| Formula | Space group | Case | Functional | Remark | Result | expt. |
|---|---|---|---|---|---|---|
| CoMn2NbO6 (cobalt manganese niobium oxide) | No. 1 | - | optB86b-vdW | - | magnetic moment per atom 0.20 μB/atom | - |
| AlBiO3 (aluminum bismuth oxide) | No. 12 | - | hybrid DFT (HSE06) | - | calculated minimum direct band gap 4.237 eV | - |
| ordered AuCd0.5Zn0.5 | No. 139 | - | DFT (r2SCAN) | - | crystal density 13.66 g cm⁻³; average nearest-neighbor distance 2.828 Å; smallest separation between any gold atom and another atom 2.828 Å | - |
| Ba2AsH | No. 129 | - | PET-OMat-S (machine-learned potential) | - | lowest zone-centre optic mode frequency (negative when imaginary) 23.01 1/cm | - |
| Ga4AlInN6 (gallium aluminum indium nitride) | No. 65 | +0.8% uniaxial strain parallel to [001] | DFT (r2SCAN) | - | cell volume per atom 9.9 Å3/atom | - |
| hcp elemental manganese | - | calculated at 10 GPa from an initial hcp cell | CHGNet 0.3.0 (machine-learned potential) | - | enthalpy relative to the P63/mmc phase -3.83 meV atom⁻¹ | - |
| intermetallic Ta2Ru5 | No. 166 | - | hybrid DFT (HSE06) | - | cell volume per atom 14.6 Å3/atom | - |
| WMoIrCu | Pmm2 | -1% uniaxial strain along [010] | DFT (r2SCAN) | - | longest Mo bond length in the first coordination shell 2.851 Å; mean lateral strain ε_lat 0.289 % | - |
| Hg2Zn6SeSTe6 | Cm | - | SevenNet-l3i5 (machine-learned potential) | without LO-TO splitting | highest-frequency Γ mode without LO–TO splitting 275 1/cm | - |
| intermetallic Ca2Ir2Pb | No. 71 | - | PET-OMAD-S (machine-learned potential) | - | cell volume per atom 22.4 Å3/atom | - |
| Ca6Mg2CN | No. 123 | at 2 gigapascals | DFT (PBEsol) | - | DOS within ~0.2 eV of EF 0.906 states/eV per atom | - |
| ZnHfN2 (zinc hafnium nitride) | No. 141 | - | PET-MAD-S 1.6 (machine-learned potential) | - | heat of formation -1.15 eV per atom | - |
| ordered GeSb2Se0.5Te3.5 | No. 6 | [010], [001] shear strain component = +1.12% | hybrid DFT (HSE06) | - | calculated bandgap energy 0.38 eV | - |
| Pb5Si4C3 | No. 6 | at 1 gigapascals | DFT (r2SCAN) | - | unit cell dimension a 7.291 Å; b 3.909 Å; c-axis lattice parameter 9.574 Å; crystal density 7.212 g cm⁻³; average nearest-neighbor distance 2.097 Å; shortest C nearest-neighbour distance 1.354 Å | - |
| TiNb3Co2Si4 | C2 | - | N12 | - | heat of formation -0.94 eV per atom | - |
| ScGeBiTe4 | - | freestanding sheet | evGW0@r2SCAN | doubtful: the step to a band edge, which was taken from another method's bands, may not hold here | calculated bandgap energy 1.54 eV | - |
| triiron silicide | No. 225 | -2.4% uniaxial strain parallel to [001] | PET-OMat-S (machine-learned potential) | - | cell volume per atom 10.8 Å3/atom | unstrained Fe3Si (Fm-3m): volume = 11.34 Å³/atom (diffraction) |
| MnZnF4 | P-1 | - | DFT (PBEsol) | not the ground state; doubtful | directionally averaged hole effective mass (harmonic mean) 3.787 mₑ | - |
| intermetallic Ni3Co4Ga | No. 123 | - | MACE-MPA-0 (machine-learned potential) | - | elastic modulus C44 115.7 GPa; Poisson's ratio νH in the Hill approximation 0.305; vL (polycrystal) 5.844 km s⁻¹; S-wave velocity of the polycrystalline material 3.097 km s⁻¹; θD from the mean sound velocity 459.6 K | - |
| HfSn2SSe5 | No. 156 | - | rev-vdW-DF2 | - | electron effective mass m* 0.39 mₑ | - |
| Al6AsP5 | No. 8 | -1% uniaxial strain parallel to [001] | DFT (r2SCAN) | - | electron effective mass m* 0.32 mₑ | - |
| KMgBiI6 | P312 | - | DFT (r2SCAN) | - | heat of formation -1.17 eV per atom | - |
| CaFeIrGe2 (calcium iron iridium germanide) | No. 119 | - | DFT (r2SCAN) | - | unit cell dimension a 4.051 Å; c-axis lattice parameter 10.71 Å; crystal density 8.191 g cm⁻³; average nearest-neighbor distance 2.594 Å; shortest Fe nearest-neighbour distance 2.458 Å; longest Fe bond length in the first coordination shell 2.458 Å | - |
| bismuth orthoniobate | No. 13 | - | SevenNet-0 (machine-learned potential) | - | lowest zone-centre optic mode frequency (negative when imaginary) 47.32 1/cm | - |
| intermetallic AuCu3 | No. 139 | +3% uniaxial strain parallel to [001] | HLE17 | - | DOS within ~0.2 eV of EF 0.251 states/eV per atom; mean Fermi speed 12.34 10⁵ m/s | - |
| intermetallic Ag3Cu5 | No. 10 | +3% (001) biaxial strain | MS2 | doubtful: the k-mesh, or the interpolation on it, may be too coarse | DOS within ~0.2 eV of EF 0.301 states/eV per atom | - |
| Mg2TlSbN4 | No. 31 | using the Mg2InSbN4 cell parameters | GW (G₀W₀@PBEsol) | - | calculated bandgap energy 1.51 eV | - |
| TiSn3SSe7 | P3m1 | +0.75% biaxial strain in the (0001) plane | HSE06+D3 | - | calculated bandgap energy 0.84 eV | - |
| uranium trialuminide | No. 221 | - | DFT-LDA | not the ground state | cell volume per atom 18.4 Å3/atom | volume = 19.23 Å³/atom (diffraction) |
| intermetallic PtNi2In4 | No. 166 | ε = +3% along [0001], all other strain components zero | mBEEF | - | calculated bandgap energy 0.00 eV | - |
| Ni2Co3RuSi4 (nickel cobalt ruthenium silicide) | No. 42 | - | OFR2 | doubtful: it includes the strain energy of another functional's geometry | total-energy difference E − E(ordered P2/m) 3.581 meV atom⁻¹ | - |
| Au2AgSb | P4/mmm | - | PET-MAD-S 1.6 (machine-learned potential) | - | Hill shear modulus 6.58 GPa; Hill Young's modulus EH 19.30 GPa; elastic modulus C11 89.36 GPa; elastic modulus C12 88.62 GPa; elastic modulus C13 98.32 GPa; elastic modulus C33 150.4 GPa | - |